crystal  symmetry  case  lab value  method  index of refraction at 589 nm (excitons included)
Pb2AlNbO6  Fm-3m  +2.4% uniaxial strain along [110]  -  HSE06+BSE  2.645
cotunnite hafnium oxide  Pnma, No. 62  (001)-plane biaxial strain: -3%  unstrained HfO2 (phase not stated): refractive index = 1.95 (infrared)  HSE06+BSE  2.348
SrHfGe2O6  F-43m, No. 216  using the SrHfPb2O6 cell parameters  -  HSE06+BSE  2.658
PbGeTeO6  P-6c2, No. 188  using the BaGeTeO6 cell parameters  -  HSE06+BSE  2.157
strontium zinc oxide  Cmcm, No. 63  -  -  HSE06+BSE  2.062
SrPbMgH6  P3m1  -  -  HSE06+BSE  3.099
pyrite-type platinum pernitride  -  +1% uniaxial deformation along [001]  -  HSE06+BSE  4.733
calcium zinc oxysulfide  P63mc, No. 186  -  -  HSE06+BSE  2.328
AgAlO2  P63/mmc  +4.5% shear strain between [0001] and [11-20]  -  HSE06+BSE  2.470
Mg2SnSiN4  I-4  -4.5% biaxial strain in the (001) plane  -  G0W0+BSE  2.261
Hf2SnGeO8  I-4m2, No. 119  -  -  HSE06+BSE  2.131
La2YAlO6  I4/m, No. 87  using the La2ScAlO6 cell parameters  -  HSE06+BSE  2.121
Ba2CdZnO2S2  P3m1, No. 156  -  -  HSE06+BSE  2.452
beryllium telluride  P-3m1, No. 164  -  BeTe (F-43m): refractive index = 2.65 (at 589 nm)  HSE06+BSE  2.859
dibarium trisilicate  C2/m, No. 12  -  Ba2Si3O8 (P21/c): refractive index = 1.62 (powder, at 589 nm, least principal value, immersion)  HSE06+BSE  1.890
ordered Sn0.5Ge0.5O2  I-4m2, No. 119  -  -  G0W0+BSE  1.977
Na2SrSe2  P-3m1  -2% biaxial strain in the (11-20) plane  -  HSE06+BSE  2.467
xenon  Im-3m, No. 229  4.5 GPa  Xe (solid, Fm-3m) at ambient pressure: refractive index = 1.49 (at 488 nm, 60 K)  HSE06+BSE  1.907
Lu4Sn3PbO14  R-3m  -  -  HSE06+BSE  2.105
calcium stannate  R-3, No. 148  +2.25% [0001]/[1-100] shear strain  -  HSE06+BSE  2.012
Pb3SrTa2O9  P-3m1, No. 164  using the Ba3SrTa2O9 cell parameters  -  HSE06+BSE  2.421
Sr2ZrTiO6  P4/mmm  -  -  G0W0+BSE  2.256
CsK2Cl3  P-3m1  -  -  G0W0+BSE  1.597
TlPbGeO3F  P-6m2, No. 187  10 GPa  -  HSE06+BSE  2.482